| crystal | symmetry | case | experimental value | functional | remark | result |
|---|---|---|---|---|---|---|
| Mg2CdZn3Se6 | #156 | biaxially strained by +1% in the (11-20) plane | - | CHGNet 0.3.0+D3(BJ) (machine-learned potential) | - | volume 25 Å³ per atom |
| HfMoN2 | #156 | - | - | r²SCAN | - | density of states within about 0.2 eV of the Fermi level 0.478 states/eV per atom |
| TiVMoC2 | R3m | - | - | GGA-PBE | - | resistivity times mean free path, ρλ (along c) 13.53 10⁻¹⁶ Ω m² |
| TbIn2Ga | #225 | constrained to the TbAg2Ga lattice | - | GGA-PBEsol | - | magnetic moment 1.4 μB per atom |
| titanium orthosilicate | #65 | uniaxial strain ε = -0.75% along [100] | - | MACE-MPA-0+D3(BJ) (machine-learned potential) | - | energy relative to the unstrained cell 0.700 meV/atom; uniaxial stress, positive in tension -3.300 GPa |
| CaCu5 | #191 | - | - | GGA-PBE | - | density of states within about 0.2 eV of the Fermi level 0.428 states/eV per atom |
| rock-salt strontium telluride | #225 | - | - | GGA-PBE | - | static dielectric constant 12 |
| LuNiFeO4 | #160 | - | - | GGA-PBE | doubtful | density of states within about 0.2 eV of the Fermi level 0.638 states/eV per atom; spin polarisation near the Fermi level -78.27 % |
| Sc5Y2N7 | #12 | - | - | PET-OMAD-S (machine-learned potential) | without LO-TO splitting | highest zone-center phonon 643 cm⁻¹ |
| NaLaRu2O6 | #225 | - | - | GGA-PBE | - | density 6.327 g/cm³; mean distance to the nearest neighbour 2.124 Å; lattice constant a 7.846 Å; mean distance from the Na site to its 12 nearest neighbours 2.774 Å |
| ordered In0.75Al0.25As | #156 | - | - | HSE03 | - | calculated band gap 0.5 eV |
| ZrCuSi2 | P4/nmm | -1% biaxial strain in the (001) plane | - | PET-MAD-S 1.6 (machine-learned potential) | - | volume 15 Å³ per atom |
| ordered Sn0.2Si0.8 | #166 | biaxially strained by +2.4% in the (10-10) plane | - | GGA-PBE | - | lattice constant c 50.77 Å; density 3.192 g/cm³; mean distance to the nearest neighbour 2.437 Å; shortest distance from Sn to its first shell of neighbours 2.553 Å; longest distance from Sn to its first shell of neighbours 2.677 Å; strain normal to the (10-10) plane -1.346 % |
| CoNiCuAl | #119 | - | - | SevenNet-l3i5 (machine-learned potential) | - | lowest optical phonon at the zone centre (negative if imaginary) 180.7 cm⁻¹ |
| CoNiGeSi | Pmn21 | - | - | GGA-PBEsol | - | density of states within about 0.2 eV of the Fermi level 0.348 states/eV per atom |
| Ru7Rh3 | #187 | - | - | GGA-PBE | - | density of states within about 0.2 eV of the Fermi level 0.986 states/eV per atom |
| Hf2ZrVO8 | #65 | - | - | HSEsol | - | largest spin moment on one atom 0.984 μB |
| KLaFeTaO6 | F-43m | - | - | PET-OMat-S (machine-learned potential) | - | lowest optical phonon at the zone centre (negative if imaginary) -155.1 cm⁻¹ |
| sodium metasilicate | #36 | - | volume = 12.58 Å³/atom (diffraction) | PBEsol+D3 | - | volume 13 Å³ per atom |
| CeHf3Si4 | #6 | uniaxial strain ε = -1% along [100] | - | GGA-PBEsol | - | energy relative to the unstrained cell 1.268 meV/atom; uniaxial stress, positive in tension -2.217 GPa |
| WMo3Te8 | Pmm2 | -0.8% biaxial strain in the (010) plane | - | HSE06@PBE | - | calculated band gap 1.1 eV |
| tetragonal germania | - | biaxially strained by -3% in the (001) plane | unstrained GeO2 (rutile, P42/mnm): band gap = 4.68 eV | GW (G0W0@PBE) | - | calculated band gap 3.5 eV |
| Mg2CdZn3O6 | #156 | biaxially strained by -1% in the (11-20) plane | - | MACE-MPA-0 (machine-learned potential) | - | energy relative to the unstrained cell 1.866 meV/atom; mean in-plane stress, positive in tension -2.869 GPa |
| bismuth(III) sulfide | #62 | uniaxial strain ε = -1% along [010] | Bi2S3 (Pnma): electron mass = 0.76 m_e (polycrystal, 3.4e+19 carriers per cm³, 295 K) | PBE+D3(BJ) | - | electron effective mass 0.42 electron masses |